First-principles data

formula & space group & system & method & result & experimental value \\
\hline
AgPt7 & R-3m & - & MACE-MPA-0 (machine-learned potential) & cell volume per atom 15.9 Å3/atom & - \\
Pt2Cu3 & I4/mmm & - & DFT-PBEsol & heat of formation -0.11 eV atom⁻¹ & - \\
Zr-Rh-Ga compound ZrRhGa & P6$_{3}$/mmc, no. 194 & - & DFT-r2SCAN & transverse elastic wave velocity in the polycrystal 2.256 km/s; elastic-constant Debye temperature T$_{D}$ 297.1 K & - \\
Sn3GeO8 & Pmmm & -1% biaxial strain in the (010) plane & DFT-PBEsol & average electron effective mass 0.19 m0 & - \\
magnesium manganese oxide (MgMnO$_{2}$) & P2$_{1}$/m, no. 11 & +2.25% shear, axes [100] and [010] & HSEsol & calculated energy band gap 3.69 eV & - \\
Ti2Cu3 & P4/nmm & - & DFT-PBEsol & density of states within about 0.2 eV of the Fermi energy 0.484 states/eV per atom; spin polarization around the Fermi energy -4.43 %; largest atomic spin magnetic moment 0.240 μB & - \\
NaLuRhSb & P-43m & - & DFT-PBEsol & heat of formation -0.43 eV atom⁻¹ & - \\
Cu-In-Bi compound CuIn$_{2}$Bi & R3m, no. 160 & - & SevenNet-0 (machine-learned potential) & C44 7.66 GPa; Hill-averaged Poisson ratio 0.435; v$_{L}$ (polycrystal) 2.608 km/s; transverse elastic wave velocity in the polycrystal 0.884 km/s; elastic-constant Debye temperature T$_{D}$ 102.1 K & - \\
Sr$_{4}$NbSb$_{3}$O$_{14}$ & Cm, no. 8 & (001)-plane biaxial strain: +2%, cell clamped out of plane & DFT-HSE06 & calculated energy band gap 2.01 eV & - \\
Pd-Al compound PdAl$_{6}$ & P4/mmm, no. 123 & - & DFT-HSE06 & cell volume per atom 16.9 Å3/atom & - \\
zinc chromium oxide (Zn$_{2}$CrO$_{4}$) & C2/c, no. 15 & - & DFT-HSE06 & calculated energy band gap 3.16 eV & - \\
gamma-TiAl & P4/mmm, no. 123 & - & PET-OMat-S (machine-learned potential) & heat of formation -0.41 eV atom⁻¹ & formation enthalpy -72.7 kJ/mol \\